## AgCuHgSiSe4 [#82], In_{Hg}, sublattice concentration 1/4
r2SCAN meta-GGA results
a-axis length: 5.938 angstrom
c: 11.01 angstrom
mean dopant–neighbour distance over the 4 closest atoms: 2.755 angstrom
relative change in mean atomic volume: 0.733 %

## Hf2Zr2CN [Cmmm], Se substituting for N, 1 in 4
r2SCAN meta-GGA results
a-axis length: 7.729 angstrom
b lattice parameter: 7.818 angstrom
c: 3.389 angstrom
mean dopant–neighbour distance over the 6 closest atoms: 2.513 angstrom
relative change in mean atomic volume: 5.212 %

## Hf3ZrS4Se4 [#10], Bi_{Se} (next to 3 Hf), sublattice concentration 1/8
r2SCAN+D3(BJ) results
a-axis length: 6.427 angstrom
b lattice parameter: 3.667 angstrom
c: 12.49 angstrom
mean dopant–neighbour distance over the 3 closest atoms: 3.012 angstrom
relative change in mean atomic volume: 1.908 %

## InGaAlSb3 [#8], Ge_{Sb} (next to 1 Al, 1 Ga and 2 In), sublattice concentration 1/18
r2SCAN meta-GGA results
a-axis length: 14.67 angstrom
b lattice parameter: 4.411 angstrom
c: 6.284 angstrom
mean dopant–neighbour distance over the 4 closest atoms: 2.546 angstrom
relative change in mean atomic volume: -1.221 %

## BaZnSn2 [#15], Ag_{Zn}, sublattice concentration 1/8
r2SCAN meta-GGA results
a-axis length: 5.009 angstrom
b lattice parameter: 19.53 angstrom
c: 4.769 angstrom
mean dopant–neighbour distance over the 5 closest atoms: 2.819 angstrom
relative change in mean atomic volume: 0.125 %

## W2NCl8 [#2], C_{N}, sublattice concentration 1/4
r2SCAN+rVV10 results
a-axis length: 6.218 angstrom
b lattice parameter: 6.273 angstrom
c: 7.012 angstrom
mean dopant–neighbour distance over the 2 closest atoms: 1.847 angstrom
relative change in mean atomic volume: 0.302 %

## beta-FeSO4
r2SCAN meta-GGA results
a-axis length: 8.708 angstrom
b lattice parameter: 6.787 angstrom
c: 4.797 angstrom
experiment: a = 8.704, b = 6.801, c = 4.787 Å (293 K, diffraction, on the paper's own axes)

## Li2MgRuO4 [#10]
r2SCAN meta-GGA results
a-axis length: 5.046 angstrom
b lattice parameter: 3.041 angstrom
c: 5.075 angstrom